Simulation summary

As measured, Ir (Fm-3m) has a shear modulus of 210 GPa (fcc), a Young's modulus of 538 GPa (293 K), a C11 of 580 GPa (fcc, 298 K) and a C12 of 242 GPa (fcc, 298 K). With DFT-LDA, we obtain for face-centered cubic iridium a N(E) within ~0.2 eV of EF of 0.862 states/eV per atom, an average vF of 8.283 10⁵ m/s, an isotropic shear modulus μ (Hill approximation) of 238.5 GPa, an E_VRH of 595.1 GPa, an elastic modulus C11 of 621.3 GPa and an elastic modulus C12 of 278.6 GPa. With rev-vdW-DF2, we obtain for GeSSe (space group P3m1, No. 156) a formation enthalpy of -0.23 eV atom⁻¹. Experimentally, ScN (Fm-3m) has a bulk modulus of 221 GPa (powder, synchrotron XRD in a diamond anvil cell to 53.9 GPa). Calculations on rocksalt scandium nitride with r2SCAN meta-GGA yield a B0 of 214 GPa. With DFT (PBE), we obtain for a free-standing 2D crystal of AlCuI4 an electron band mass of 0.63 m_e. When YTaO4 (phase not stated) at ambient pressure is measured, the density is 7.5 g/cm³ (Nb-activated phosphor). Calculations on yttrium tantalate (space group P-4m2, No. 115) (under 4 GPa) with DFT (PBEsol) yield an a of 3.538 angstrom, a lattice parameter c of 5.282 angstrom, a calculated density of 8.386 g/cm^3 and an avg. NN distance rNN of 2.095 angstrom. With SevenNet-0 (machine-learned potential), we obtain for CeRu2Si2 (space group I4/mmm, No. 139) (biaxially strained by -0.5% in the (001) plane) a lowest optical-branch frequency at the BZ center (negative for an imaginary mode) of 80.73 1/cm. With DFT (PBEsol), we obtain for BiLi2O6P (space group R3, No. 146) a calculated density of 5.669 g/cm^3, an avg. NN distance rNN of 1.832 angstrom, an a of 5.067 angstrom, a lattice parameter c of 13.82 angstrom and a ⟨d⟩ from the P site to its 6 NNs of 1.738 angstrom. Calculations on B6CrMg2 (space group P6/mmm, No. 191) with PET-OMat-S (machine-learned potential) yield a lowest optical-branch frequency at the BZ center (negative for an imaginary mode) of 139.8 1/cm. Calculations on Al2LaS6Y (space group R32, No. 155) (biaxially strained by -1.2% in the (0001) plane) with DFT (PBEsol) yield a strain energy per atom of 3.262 meV/atom and a mean in-plane stress (negative in compression) of -2.198 GPa. Calculations on IrAgNiAl9 (space group P4mm) with MACE-MPA-0 (machine-learned potential) yield an isotropic shear modulus μ (Hill approximation) of 21.35 GPa, an E_VRH of 60.33 GPa, an elastic modulus C11 of 168.5 GPa, an elastic modulus C12 of 87.68 GPa, an elastic modulus C13 of 89.85 GPa and an elastic modulus C33 of 168.7 GPa. Measurements on GaSe (P63/mmc) find a = 3.75 Å (β) and a density of 5.03 g/cm³ (hexagonal). Calculations on beta-gallium selenide with r²SCAN+D3(BJ) yield an a of 3.753 angstrom, a lattice parameter c of 16.06 angstrom, a calculated density of 5.041 g/cm^3 and an avg. NN distance rNN of 2.443 angstrom. With r²SCAN+rVV10, we obtain for Y3Sc2N5 (space group R-3m) a hole effective mass mh* harmonically averaged over directions of 0.373 m_e. Calculations on NiW (space group P4/mmm, No. 123) (biaxially strained by +1.6% in the (001) plane) with DFT (PBEsol) yield a N(E) within ~0.2 eV of EF of 0.863 states/eV per atom, an average vF of 4.201 10⁵ m/s and a mean in-plane stress (negative in compression) of 6.481 GPa. With DFT (PBE), we obtain for In2PSb (space group P3m1) (remark: doubtful) an isotropic shear modulus μ (Hill approximation) of 21.92 GPa, an E_VRH of 56.50 GPa, an elastic modulus C11 of 74.43 GPa, an elastic modulus C12 of 33.25 GPa, an elastic modulus C13 of 23.27 GPa and an elastic modulus C33 of 93.20 GPa. Calculations on ordered Ge0.2Si0.8 (space group C2/m, No. 12) (under uniaxial strain of +2% in the [010] direction) with SevenNet-l3i5 (machine-learned potential) yield a cell volume per atom of 21.2 Å3/atom. When Si0.5Ge0.5 (alloy, amorphous) is measured, the optical gap is 1.45 eV (film, hydrogenated a-Si,Ge:H, about 50 at.% Ge, glow discharge, Tauc plot). With HSE06 hybrid DFT, we obtain for ordered Si0.5Ge0.5 (space group Imm2, No. 44) (under uniaxial strain of +1.6% in the [100] direction) a theoretical bandgap energy of 0.82 eV. With DFT (PBE), we obtain for Cu2Rh (space group I4/mmm, No. 139) a calculated density of 9.936 g/cm^3, an avg. NN distance rNN of 2.581 angstrom, an a of 2.659 angstrom, a lattice parameter c of 10.87 angstrom and a ⟨d⟩ from the Rh site to its 12 NNs of 2.648 angstrom. In experiments on HgO (Pnma), a = 6.612, b = 5.52, c = 3.521 Å (on the paper's own axes) and the density is 11.14 g/cm³ (293 K, red form). With PBE+D3(BJ), we obtain for montroydite (HgO) (space group Pnma) an a of 6.715 angstrom, a lattice parameter c of 3.620 angstrom and a calculated density of 10.62 g/cm^3. Measurements on unstrained PbSnO3 (phase not stated) find a density of 8.1 g/cm³. Calculations on lead metastannate (space group Amm2, No. 38) (biaxially strained by +0.75% in the (010) plane) with DFT (PBE) yield an a of 4.150 angstrom, a unit-cell parameter b of 5.822 angstrom, a lattice parameter c of 5.954 angstrom, a calculated density of 8.632 g/cm^3, an avg. NN distance rNN of 2.124 angstrom and a shortest bond length from Pb to its first coordination sphere of 2.405 angstrom. Calculations on ordered Sn0.25Ge0.625Si0.125 (space group I-42m, No. 121) with GFN1-xTB (tight binding) yield a cell volume per atom of 25.7 Å3/atom. Calculations on SnAsGe2 (space group Pmm2) (at 2 GPa) with DFT-LDA (remark: doubtful) yield a N(E) within ~0.2 eV of EF of 0.370 states/eV per atom. Calculations on ScTi6W (space group P-6m2, No. 187) with DFT (PBEsol) yield a N(E) within ~0.2 eV of EF of 1.304 states/eV per atom. Calculations on CdF6FeTl (space group P-31c, No. 163) with r2SCAN meta-GGA yield a net magnetization of 0.00 μB/atom. With DFT (PBE), we obtain for ordered Ga0.5ScAl0.5BN3 (space group Cm, No. 8) (under uniaxial strain of -2% in the [100] direction) a theoretical bandgap energy of 2.18 eV.